Ta3NbN4Br4 (space group P3m1) by DFT-LDA => E_f -0.93 eV atom⁻¹
As4Be2GeSi (space group I-4, no. 82), neutral point defect Si_Be (site 2 of 2), 40 atoms per supercell by DFT (PBEsol) => average outward breathing displacement of the defect's nearest neighbours 0.124 Å, greatest distance moved by any host atom 0.125 Å
1T-Se2Ti (space group P-3m1, no. 164) by PBE+D3(BJ) => average volume per atom 20.5 Å³ per atom [measured: volume 21.80 Å³/atom (diffraction)]
CoAgCu2 (space group P4/mmm), (110) surface, 7.6 Å film by DFT (PBE) => average nearest-neighbour interatomic distance 2.500 Å, geometric slab thickness excluding atomic radii 6.233 Å, minimum interatomic distance 2.399 Å
InGaAlSb3 (space group P3m1), neutral Al vacancy, 24-atom cell by DFT (PBEsol) => calculated energy gap between occupied and unoccupied states 0.000 eV
zinc-blende AlP by RPBE => average volume per atom 21.2 Å³ per atom
C2HfZr (space group R-3m, no. 166) by DFT-LDA => DOS within ~0.4 eV of E_F 0.158 states/eV per atom
SSe3W2 (space group P3m1, no. 156), neutral point defect S_W (next to 3 S and 3 Se), 24 atoms per supercell by r2SCAN+rVV10 (remark: doubtful: the moment doesn't fit the electron count, so bands are partly filled on this k-mesh) => cell spin magnetic moment 0.520 μB, highest spin moment of any atom 0.081 μB
Pb2SeTe (space group R-3m), (11-20) surface, 6.7 Å film by DFT (PBEsol) => specific surface energy 0.54 J m⁻²
cubic perovskite O3PbSn, neutral point defect V_Pb, 40 atoms per supercell by DFT (PBEsol) => average outward breathing displacement of the defect's nearest neighbours 0.157 Å, greatest distance moved by any host atom 0.157 Å
S5Sb4Se, freestanding sheet by r2SCAN meta-GGA (remark: doubtful: it includes the strain energy of another functional's geometry) => E_f -0.25 eV atom⁻¹
As2SSb2SeTe4, freestanding sheet by PBEsol+D3(BJ) (remark: doubtful: it includes the strain energy of another functional's geometry) => mixing enthalpy ΔH_mix with respect to As2Sb2SeTe5 and As2Sb2SeS5 in the same 2D structure 18.91 meV atom⁻¹
Mg3Cd5Zn2S6Se4 (space group P1) by TASK => hole effective mass (harmonic mean over directions) 0.745 m₀
Au5Ag (space group C2/m), (100) surface, 7.2 Å film by WC (remark: doubtful: it includes the strain energy of another functional's geometry) => specific surface energy 0.97 J m⁻²
MgAl2S4 (space group Pnma) by MACE-MPA-0 (machine-learned potential) => E_f -1.20 eV atom⁻¹
TiAl3O6 (space group R3) by DFT (PBE) => highest spin moment of any atom 0.854 μB
beta-tin Si (space group I41/amd) by GFN1-xTB (tight binding) => average volume per atom 16.8 Å³ per atom [measured: Si (Fd-3m): volume 20.02 Å³/atom (diffraction)]
AlAs6Ga3In2 (space group P31m, no. 157) by PET-OMAD-S+D3(BJ) (machine-learned potential) => E_f -0.22 eV atom⁻¹
GeN4Si2 (space group P2_1/m, no. 11), point defect C_N (site 4 of 4), 1 out of 16 by r2SCAN meta-GGA => cell spin magnetic moment 1 μB, highest spin moment of any atom 0.398 μB
O2Si (space group R32, no. 155) by DFT (PBE) => E_f -2.78 eV atom⁻¹ [measured: O2Si (α-quartz, P3121): formation enthalpy -217.75 kcal/mol (298 K, fluorine bomb calorimetry)]
Ge5SiTa3 (space group C2, no. 5), point defect Zr_Ta (next to 7 Ge and 3 Si), 1 out of 9 by r2SCAN meta-GGA => DOS within ~0.4 eV of E_F 0.290 states/eV per atom
Ge2LaNi2 (100) surface (space group I4/mmm, no. 139), 8.3 Å thick layer by DFT (PBE) => work function φ 3.87 eV
PW (11-20) surface (space group P-6m2, no. 187), 4.8 Å thick layer by DFT (PBEsol) => DOS within ~0.2 eV of E_F 0.292 states/eV per atom
CuSbSr (space group P6_3/mmc, no. 194) by DFT (PBEsol) => DOS within ~0.4 eV of E_F 0.136 states/eV per atom